* fluorite-type PtSn<sub>2</sub> (Fm-3m): r2SCAN+SOC cell volume per atom 22.6 A^3/atom; vs observed: volume 22.19 Å³/atom (diffraction)
* ScRh4In3 (R-3m): LDA calculated band gap E<sub>g</sub> 0.00 eV
* C<sub>5</sub>H<sub>10</sub>N<sub>10</sub>O<sub>2</sub> (P-1): HSE06+D3(BJ) formation energy from the elements 0.08 eV atom⁻¹
* PbTi<sub>3</sub>O<sub>7</sub> (P2<sub>1</sub>/m), +1.5% uniaxial strain along [010]: PBEsol cell volume per atom 12.1 A^3/atom
* PbGeSi<sub>4</sub>N<sub>8</sub> (I-4): PBEsol (remark: doubtful: two programs disagree under PBEsol) formation energy from the elements -0.52 eV atom⁻¹
* In<sub>3</sub>Al<sub>3</sub>P<sub>2</sub>Sb<sub>3</sub>As (P1): r²SCAN ρ 4.631 g/cc, mean nearest-neighbour (NN) spacing 2.543 Å, a 6.048 Å, length of lattice vector b 6.065 Å, c 9.547 Å, ⟨d<sub>NN</sub>⟩ (Al site, 4-fold coordination) 2.556 Å
* FrRbNaSb (P-3m1): PBEsol (remark: doubtful: the gap is so narrow that the bands may be inverted) m<sub>h</sub>* (harmonic average over directions) 0.813 m₀
* BiAt<sub>3</sub> (R-3): vdW-DF2 lowest optical phonon frequency at Γ (imaginary shown as negative) 24.25 cm⁻¹
* molybdenum diarsenide (C2/m), +2.4% biaxial strain in the (001) plane: r²SCAN longest As–neighbour distance in the first coordination sphere 3.009 Å, out-of-plane strain ε<sub>⊥</sub> for the (001) orientation -1.464 %
* C9H8BrNO2 (P-1): PBEsol+D3(BJ) calculated min. direct gap 2.015 eV
* Y<sub>3</sub>PdIn<sub>5</sub> (P-62m), +1.5% uniaxial strain along [1-100]: HISS calculated band gap E<sub>g</sub> 0.00 eV
* Co3AsO8 (R-3m), at 20 GPa: HSE06 net magnetization 0.17 μB/atom
* Cr<sub>8</sub>Co (I4/mmm), -1.2% uniaxial strain along [100]: PBEsol electronic density of states near the Fermi level (within about 0.2 eV) 0.996 states/eV per atom, spin polarization near E<sub>F</sub> 13.39 %, largest single-site spin moment (m<sub>max</sub>) 1.279 μB, ΔE vs. the undeformed cell 1.830 meV/atom, uniaxial tensile stress (negative in compression) -4.338 GPa
* NiGeO3 (R-3), on the lattice of NiTiO3: PBEsol+DMFT largest screened d-shell local moment in the paramagnetic phase 1.897 μB, max. d-shell μ<sub>inst</sub> 1.925 μB
* Ge<sub>10</sub>SiC (Cm): HSE06 electronic density of states near the Fermi level (within about 0.4 eV) 0.053 states/eV per atom
* W<sub>2</sub>CrSe<sub>4</sub>Te<sub>2</sub> (P3m1), +1.5% biaxial strain in the (0001) plane: HSE06 calculated band gap E<sub>g</sub> 1.08 eV
* Ir<sub>3</sub>Pt<sub>2</sub>Al<sub>5</sub> (P4/mmm), -2% biaxial strain in the (001) plane: r²SCAN out-of-plane strain ε<sub>⊥</sub> for the (001) orientation 2.782 %
* SrTlO<sub>6</sub>I (P312): HSE06 bulk elastic modulus 85 GPa
* Np<sub>2</sub>Pd<sub>2</sub>In (P4/mbm): PBEsol (remark: not the ground state) bulk elastic modulus 106 GPa
* TiPdCuIn (F-43m): vdW-DF-cx cell volume per atom 15.7 A^3/atom
* C8H12 (C2/c): r2SCAN+D3(BJ) (remark: doubtful) m<sub>h</sub>* (harmonic average over directions) 4.719 m₀
* ZrMoSi<sub>4</sub>C<sub>6</sub> (Pmm2): HSE06 calculated band gap E<sub>g</sub> 0.00 eV
* Au2AlGaSSe3 (P1): PBEsol static relative permittivity 11.7
* Cu2GeS3 (Imm2): r²SCAN electronic density of states near the Fermi level (within about 0.2 eV) 0.060 states/eV per atom